Simulation summary

r²SCAN run on orthorhombic VAsO4 [Cmcm, No. 63], (110)-oriented surface finished: ionization energy = 4.8 eV
r²SCAN run on cubic carborundum (SiC) [I-43d, No. 220] finished: density = 3.27 g/cm³, energy above competing phases = 548 meV/atom, cohesive energy = 5.89 eV/atom; vs lab value: SiC (alpha, wurtzite, P63mc): density = 3.21 g/cm³ (300 K); SiC (phase not stated): cohesive energy = 1230 kJ/mol
r²SCAN run on zircon-type LuVO4 [I41/amd] finished: volume = 13 Å³ per atom; vs lab value: volume = 12.80 Å³/atom (298 K, diffraction)
r²SCAN run on orthorhombic ThHfTa2N6 [Pmc2_1, No. 26] finished: bulk modulus = 230 GPa
r²SCAN run on tetragonal Ti2Co9Al [P4/mmm, No. 123] finished: largest atomic moment = 1.52 μB, magnetisation = 0.84 T, size of the spin polarisation at Fermi level = 76 %
r²SCAN+rVV10 run on NiCuZn2Sb [P3m1] finished: shear modulus = 44 GPa, Young's modulus = 116 GPa
r²SCAN run on monoclinic Bi16Ti14RuWO56 [C2, No. 5] finished: volume = 13 Å³ per atom
r²SCAN+rVV10 run on monoclinic AsSeCl [P2_1/c, No. 14] finished: volume = 27 Å³ per atom
r²SCAN+U run on 2H-CuCoO2 finished: volume = 10 Å³ per atom; vs lab value: CuCoO2 (R-3m): volume = 10.05 Å³/atom (diffraction)
r²SCAN, against HSE06's band edges run on tetragonal SrLaAlGeO6 [P4/nmm, No. 129], ruthenium at an interstitial site (Ru_{i}) finished: defect's donor level, below the conduction-band bottom = 2.39 eV, defect's deepest level, from the nearer band edge = 2.39 eV
NEVPT2 run on monoclinic ordered ZnGeAs0.5P1.5 [C2, No. 5] finished: energy of Co²⁺'s ⁴T1(F) band = 1.14 eV, energy of Co²⁺'s ⁴T1(P) band = 2.50 eV
r²SCAN run on tetragonal KTh2O2 [I4/mmm, No. 139] (remark: the magnetic order is undecided) finished: largest atomic moment = 0.06 μB, magnetisation = 0.05 T, size of the spin polarisation at Fermi level = 22 %
r²SCAN+rVV10 run on trigonal Ti15S28 [P321, No. 150] (remark: the magnetic order is undecided) finished: largest atomic moment = 0.14 μB, magnetisation = 0.00 T, size of the spin polarisation at Fermi level = 2 %, lead of parallel spins over the best other order = 0.0 meV per magnetic atom
r²SCAN run on GaAsO4 [P2/c] finished: shear modulus = 23 GPa, Young's modulus = 56 GPa
DD-RSH-CAM run on orthorhombic Rb2LiAlAs2 [Ibam, No. 72] finished: theoretical band gap by DD-RSH-CAM = 2.93 eV
HSEsol run on CdAl2P4H4 [I-4] finished: theoretical least direct gap = 3.42 eV, density = 2.54 g/cm³, energy above competing phases = 13 meV/atom
HSE06 run on InOBr [Pmmn] finished: theoretical band gap = 3.2 eV
r²SCANh run on tetragonal Ba24ThZr2RuO32 [P4/mmm, No. 123] (remark: the magnetic order is undecided) finished: largest atomic moment = 2.19 μB, magnetisation = 0.04 T
r²SCANh run on Sr16Bi7PdPtSc7O48 [P-1] finished: theoretical band gap = 1.7 eV
HSE06 run on trigonal Y2Ge2Te5 [P-3m1, No. 164] finished: theoretical least direct gap = 1.33 eV, theoretical band gap with spin-orbit coupling = 1.02 eV
HSE06 run on orthorhombic RbTaTeO6 [Imma, No. 74] finished: formation energy = -2.0 eV per atom
r²SCAN run on monoclinic Mg2SbN3 [C2/m, No. 12] finished: electronic permittivity by r2SCAN = 5.69
r²SCAN+rVV10 run on KNaLiBiO4 [P2/c], (010) surface, against: water finished: semilocal ionisation energy = 4.84 eV, semilocal electron affinity = 3.02 eV
r²SCAN+rVV10 run on tetragonal ZnAl6As4Se2S2 [I-4m2, No. 119] finished: volume = 23 Å³ per atom